Simulation summary

Within r2SCAN, a (0001)-oriented surface of rhombohedral Au<sub>3</sub>In<sub>3</sub>Sb (R-3, #148) (film thickness 11.2 Å) is found to have a computed bandgap of 0.00 eV.
Within HISS, a (10-10) slab of Zr<sub>6</sub>VGa<sub>2</sub> (thickness t ≈ 13 Å (ordered-cell indices), Al substitution at the outermost Ga sites) is found to have a computed bandgap of 0.00 eV.
A (010)-oriented surface of monoclinic CaAgGe<sub>2</sub> (P2<sub>1</sub>/m, #11) (film thickness 4.2 Å) was studied in vdW-DF2, where its computed bandgap equals 0.00 eV.
A (100)-oriented surface of tetragonal Ag<sub>2</sub>Zn<sub>2</sub>Sn (P4/mbm, #127) (film thickness 7.8 Å) was studied in HSE06, where its computed bandgap equals 0.00 eV.
Within SCAN+rVV10, cubic Sc<sub>6</sub>AlGaO (F-43m, #216) is found to have a computed bandgap of 0.00 eV.
A (10-10)-oriented surface of hexagonal TaMnGe (P-62m, #189) (film thickness 5.6 Å) was studied in HSE12s, where its computed bandgap equals 0.00 eV.
Within HISS, the (110) surface of Ta5W4 (I4/mmm) (6.8 Å film) is found to have a computed bandgap of 0.00 eV.
A (010)-oriented surface of orthorhombic PtSbSe (Pmn2<sub>1</sub>, #31) (film thickness 5.2 Å) was studied in HSEsol, where its computed bandgap equals 0.00 eV.
A (11-20)-oriented surface of trigonal Nb<sub>10</sub>Ge<sub>7</sub> (P-31m, #162) (film thickness 7.8 Å) was studied in HSE06, where its computed bandgap equals 0.00 eV.
Within TASK, a sheet of Hf2SSe3 (P21/m) (1 layer) is found to have a computed bandgap of 1.64 eV. In the lab, bulk Hf2SSe3 (alloy, P-3m1) shows a band gap of 1.35 eV (300 K, optical absorption edge).
Within r2SCAN, a (010)-oriented surface of orthorhombic Y<sub>6</sub>Rh<sub>5</sub>Pd (Cmmm, #65) (film thickness 21.5 Å) is found to have a computed bandgap of 0.00 eV.
Within HISS, trigonal LaScNi<sub>2</sub>Si<sub>2</sub> (P-3m1, #164) is found to have a computed bandgap of 0.00 eV.
Within HSE06, hexagonal NbRuGe (P-6m2, #187) is found to have a computed bandgap of 0.00 eV.
Within HSEsol, orthorhombic Ni<sub>4</sub>ZnO<sub>5</sub> (Immm, #71) (remark: not the ground state) is found to have a computed bandgap of 3.10 eV.
cubic RuRhZnSn (F-43m, #216) was studied in HSE06, where its computed bandgap equals 0.00 eV.
Within HISS, the (10-10) surface of RhIn2 (P-62m) (19.2 Å film) is found to have a computed bandgap of 0.00 eV.